Computed values

1. Cu<sub>8</sub>InSn<sub>2</sub> in No. 12: r²SCAN average volume per atom 14.5 Å^3/atom
2. Hf<sub>2</sub>Si in No. 62: r²SCAN average volume per atom 19.0 Å^3/atom
3. Zr6CrSb2 in P-62m, -1% uniaxial strain along [1-100]: HSE average volume per atom 21.3 Å^3/atom
4. CrRuP in No. 62: GGA-PBEsol average volume per atom 12.7 Å^3/atom
5. SrCaMn<sub>8</sub>As<sub>4</sub> in No. 10: r²SCAN (remark: doubtful: the cells may be in different spin or electronic states, so their differences needn't come from the stated change) average volume per atom 17.8 Å^3/atom
6. C<sub>10</sub>H<sub>10</sub>O<sub>4</sub>Te<sub>2</sub> in No. 2: HSE06+D3 average volume per atom 11.6 Å^3/atom
7. HgSnS in Cmcm, at 1 GPa: r²SCAN+rVV10 average volume per atom 25.5 Å^3/atom
8. Pd5Ni4 in Immm, -2% uniaxial strain along [100]: SevenNet-0 (machine-learned potential) average volume per atom 13.4 Å^3/atom
9. Sr2AlTaO6 in P4/mmm, P4/mmm order with 33% unlike pairs: GGA-PBEsol average volume per atom 12.0 Å^3/atom
10. Ta<sub>4</sub>RhSi in No. 97: GGA-PBEsol average volume per atom 16.3 Å^3/atom
11. MnPt<sub>7</sub> in No. 139, under uniaxial strain of +1.5% in the [110] direction: r²SCAN average volume per atom 15.2 Å^3/atom
12. La<sub>4</sub>In<sub>2</sub>O in No. 139: r²SCAN average volume per atom 30.3 Å^3/atom
13. CaIrO3 in P6322, at 6 GPa: r²SCAN average volume per atom 12.9 Å^3/atom [measured: CaIrO3 (Cmcm) at ambient pressure: volume 11.34 Å³/atom (298 K, diffraction)]
14. WV<sub>3</sub>O<sub>8</sub> in No. 10: GGA-PBEsol average volume per atom 10.1 Å^3/atom
15. Pd<sub>6</sub>AuAl<sub>2</sub> in No. 69: HSE12 average volume per atom 14.9 Å^3/atom
16. Pb<sub>2</sub>Cd<sub>3</sub>SnTe<sub>6</sub> in No. 156: MS-PBEl average volume per atom 30.6 Å^3/atom
17. Cu<sub>3</sub>AlTe<sub>4</sub> in No. 121, under uniaxial strain of +2% in the [001] direction: r²SCAN average volume per atom 26.2 Å^3/atom
18. NbSe<sub>2</sub> in No. 186: GFN1-xTB (tight binding) average volume per atom 17.6 Å^3/atom [measured: NbSe2 (P-6m2): volume 21.56 Å³/atom (diffraction)]
19. Ba<sub>2</sub>LaSbO<sub>6</sub> in No. 123: r²SCAN-L average volume per atom 16.9 Å^3/atom
20. Rh<sub>4</sub>Sb<sub>4</sub>SeS<sub>3</sub> in No. 146, biaxially strained by -1.5% in the (0001) plane: r²SCAN average volume per atom 18.6 Å^3/atom
21. As4GeS8 in F-43m, at 4.5 GPa: PBEsol+D3 average volume per atom 19.8 Å^3/atom
22. TiAg<sub>2</sub>Al<sub>5</sub> in No. 139: vdW-DF-cx average volume per atom 16.0 Å^3/atom
23. Zn3STe2 in C222, -0.75% biaxial strain in the (001) plane: Stillinger-Weber (force field) (remark: doubtful: it relaxed to a cell whose proportions differ from the given one's by over 8%) average volume per atom 23.8 Å^3/atom
24. Hg5ZnS2Te4 in P3m1: GGA-PBEsol (remark: doubtful) average volume per atom 30.3 Å^3/atom
25. AuAlBrI<sub>3</sub> in No. 1: vdW-DF2 (remark: doubtful: this method may have relaxed the cell to another structure than the given one) average volume per atom 42.9 Å^3/atom
26. tetragonal lithium aluminum selenide LiAlSe2 in I4/mcm, tetragonal: GGA-PBEsol average volume per atom 20.5 Å^3/atom
27. Os<sub>2</sub>CoGe in No. 216: LDA average volume per atom 13.2 Å^3/atom
28. Zr<sub>2</sub>NiRu in No. 26: MACE-MPA-0 (machine-learned potential) average volume per atom 17.5 Å^3/atom
29. Hf2ZrSiS8 in P-42m: r²SCAN average volume per atom 19.4 Å^3/atom
30. Na2CaHfTe4 in P2/m, +2% biaxial strain in the (010) plane: r²SCAN average volume per atom 31.5 Å^3/atom
31. TiSiO<sub>4</sub> in No. 65: SevenNet-l3i5 (machine-learned potential) average volume per atom 9.3 Å^3/atom
32. LiAsO<sub>2</sub> in No. 129: MACE-MPA-0+D3(BJ) (machine-learned potential) average volume per atom 11.4 Å^3/atom